{"formula": "GeOTe", "sg": "P21/m", "xc": "HSE06", "remark": "doubtful: it includes the strain energy of another functional's geometry", "formation energy per atom [eV per atom]": -0.51}
{"formula": "Ti4IrZn3", "sg": "Pmmm", "xc": "optB88-vdW", "remark": "doubtful: it includes the strain energy of another functional's geometry", "formation energy per atom [eV per atom]": -0.42}
{"formula": "Lu2Os2O7", "sg": "Fd-3m", "xc": "r2SCAN", "remark": "doubtful: two programs disagree under PBEsol", "formation energy per atom [eV per atom]": -2.32}
{"formula": "monoclinic InAl7As7Sb", "sg": "Cm", "xc": "HSE06", "formation energy per atom [eV per atom]": -0.55}
{"formula": "tetragonal Ti2V2SiGe", "sg": "I4mm", "xc": "RPA@r2SCAN", "formation energy per atom [eV per atom]": -0.62}
{"formula": "tetragonal Mg3Hg2Se5", "sg": "I-4m2", "xc": "r2SCAN+SOC", "remark": "doubtful: it includes the strain energy of another functional's geometry", "formation energy per atom [eV per atom]": -0.98}
{"formula": "monoclinic CrWP8", "sg": "C2", "xc": "PBEsol", "formation energy per atom [eV per atom]": -0.34}
{"formula": "orthorhombic Ti5Mo6Cu", "sg": "Immm", "xc": "BEEF-vdW", "remark": "doubtful: it includes the strain energy of another functional's geometry", "formation energy per atom [eV per atom]": 0.05}
{"formula": "Sr3ZnO4", "sg": "Amm2", "xc": "MACE-MPA-0 (machine-learned potential)", "formation energy per atom [eV per atom]": -2.36}
{"formula": "triclinic P4SeO7", "sg": "P-1", "xc": "MACE-MPA-0+D3(BJ) (machine-learned potential)", "formation energy per atom [eV per atom]": -1.71}
{"formula": "orthorhombic Ca2Co3NiSi4", "sg": "C222", "xc": "PET-OMat-S (machine-learned potential)", "formation energy per atom [eV per atom]": -0.62}
{"formula": "HgCd5S2Te4", "sg": "P3m1", "xc": "LDA", "formation energy per atom [eV per atom]": -0.38}
{"formula": "LuPO4", "sg": "P4/nbm", "measured": "LuPO4 (I41/amd): formation enthalpy -1956 kJ/mol (powder, 298.15 K, oxide-melt solution calorimetry)", "xc": "PBEsol", "formation energy per atom [eV per atom]": -2.96}
{"formula": "CBr2Te4", "sg": "Pna21", "xc": "PET-OMAD-S (machine-learned potential)", "remark": "doubtful: it includes the strain energy of another functional's geometry", "formation energy per atom [eV per atom]": 0.23}
{"formula": "tetragonal Ba5Bi2OS", "sg": "P4/mmm", "xc": "PBEsol", "formation energy per atom [eV per atom]": -1.59}
{"formula": "rhombohedral LaLuCu2O6", "sg": "R32", "xc": "BEEF-vdW", "formation energy per atom [eV per atom]": -1.98}
{"formula": "orthorhombic Sn2GeTe3", "sg": "Immm", "xc": "PET-MAD-S 1.6 (machine-learned potential)", "formation energy per atom [eV per atom]": -0.18}
{"formula": "monoclinic NbMoSe5", "sg": "P2_1/m", "xc": "rev-vdW-DF2", "formation energy per atom [eV per atom]": -0.63}
{"formula": "trigonal Ni4In3Sn2Sb", "sg": "P3m1", "xc": "LDA", "remark": "doubtful: it includes the strain energy of another functional's geometry", "formation energy per atom [eV per atom]": -0.21}
{"formula": "orthorhombic Al5PAs3Sb", "sg": "C222", "case": "C2 configuration, 40% heteroatomic pairs", "xc": "PBEsol", "formation energy per atom [eV per atom]": -0.37}
{"formula": "MgYAu2", "sg": "Amm2", "xc": "PBEsol", "formation energy per atom [eV per atom]": -0.69}
{"formula": "tetragonal CdMnSn", "sg": "P4/nmm", "xc": "PBEsol", "remark": "not the ground state", "formation energy per atom [eV per atom]": 0.13}
{"formula": "hexagonal Zr3IrCoNiAl3", "sg": "P-62m", "xc": "mBEEF", "formation energy per atom [eV per atom]": -0.80}
{"formula": "vacancy-ordered double perovskite Rb2SeBr6", "xc": "r2SCAN", "formation energy per atom [eV per atom]": -1.17}
{"formula": "hexagonal ZnGa2SiO6", "sg": "P-6m2", "xc": "PBEsol+D3(BJ)", "remark": "doubtful: it includes the strain energy of another functional's geometry", "formation energy per atom [eV per atom]": -1.85}
{"formula": "TaW6Cu", "sg": "P4/mmm", "xc": "rev-vdW-DF2", "remark": "doubtful: it includes the strain energy of another functional's geometry", "formation energy per atom [eV per atom]": 0.19}
{"formula": "tetragonal RbCaCl3", "sg": "P4/mbm", "xc": "r2SCAN", "formation energy per atom [eV per atom]": -2.56}
{"formula": "orthorhombic BaCa2Pb", "sg": "Cmcm", "xc": "SCAN", "remark": "doubtful: it includes the strain energy of another functional's geometry", "formation energy per atom [eV per atom]": -0.52}
{"formula": "Zr2FeIr2CoAl2", "sg": "P-4m2", "xc": "MACE-MPA-0 (machine-learned potential)", "formation energy per atom [eV per atom]": -0.66}
{"formula": "orthorhombic Pt3ZnSb2", "sg": "Cmcm", "xc": "PBEsol", "formation energy per atom [eV per atom]": -0.41}
{"formula": "monoclinic Ti6C5O", "sg": "C2/m", "xc": "AM05", "remark": "doubtful: it includes the strain energy of another functional's geometry", "formation energy per atom [eV per atom]": -1.29}
{"formula": "tetragonal GeSi4C4Sn", "sg": "I-4", "xc": "r2SCAN", "formation energy per atom [eV per atom]": 0.12}